First-principles data

hexagonal Ba<sub>4</sub>Nb<sub>2</sub>O<sub>9</sub> (P-62m, #189)
functional: HSE06
theoretical least direct gap: 4.92 eV
theoretical band gap with spin-orbit coupling: 4.91 eV

tetragonal AgCuInGaTe<sub>4</sub> (I-4, #82)
functional: HSE06
theoretical least direct gap: 1.09 eV
theoretical band gap with spin-orbit coupling: 0.86 eV

BiIrSe (P213)
functional: HSE06+D3
theoretical least direct gap: 1.69 eV
theoretical band gap with spin-orbit coupling: 1.18 eV
density: 13.26 g/cm³
energy above competing phases: -132 meV/atom
experiment: density = 12.82 g/cm³ (pyrite type, 298 K, ordered, X-ray density)

ordoñezite (zinc antimonate)
functional: HSE06
theoretical least direct gap: 2.77 eV
experiment: band gap = 3.35 eV (powder, UV-vis diffuse reflectance)

BaRh2Si9 (C2/c)
functional: HSE06
theoretical least direct gap: 0.54 eV

orthorhombic Ba<sub>2</sub>BiInS<sub>5</sub> (Cmc2<sub>1</sub>, #36)
functional: HSE06
theoretical least direct gap: 2.76 eV

rhombohedral Sr<sub>3</sub>Ir<sub>2</sub>O<sub>9</sub> (R-3c, #167)
functional: HSE06
theoretical least direct gap: 2.33 eV
density: 7.14 g/cm³
energy above competing phases: 48 meV/atom

KGe3As3 (Pnma)
functional: HSE06
theoretical least direct gap: 1.60 eV
theoretical band gap with spin-orbit coupling: 1.53 eV

Bi7RhBr8 (P21/c)
functional: HSE06
theoretical least direct gap: 1.45 eV
theoretical band gap with spin-orbit coupling: 1.09 eV

orthorhombic MgGa<sub>2</sub>SiN<sub>4</sub> (Pmn2<sub>1</sub>, #31)
functional: HSE06+D3
theoretical least direct gap: 4.74 eV
theoretical band gap with spin-orbit coupling: 4.67 eV
density: 4.81 g/cm³
energy above competing phases: 5 meV/atom

trigonal BiGaTeO<sub>6</sub> (P312, #149)
functional: HSE06
theoretical least direct gap: 3.80 eV
experiment: band gap = 3.49 eV (298 K, UV-vis diffuse reflectance)

orthorhombic potassium aluminate
functional: HSE06
theoretical least direct gap: 5.79 eV
density: 2.83 g/cm³
energy above competing phases: -146 meV/atom

tetragonal Sc<sub>2</sub>MoO<sub>6</sub> (P4<sub>2</sub>/mnm, #136)
functional: HSE06
theoretical least direct gap: 3.10 eV

spinel CdAl2O4 (Fd-3m)
functional: HSE06
theoretical least direct gap: 4.49 eV

triclinic Li<sub>7</sub>W<sub>5</sub>O<sub>16</sub> (P1, #1)
functional: r2SCAN+U
theoretical least direct gap: 1.70 eV

BaZnOTe (P63mc)
functional: HSE06
theoretical least direct gap: 3.05 eV
theoretical band gap with spin-orbit coupling: 2.77 eV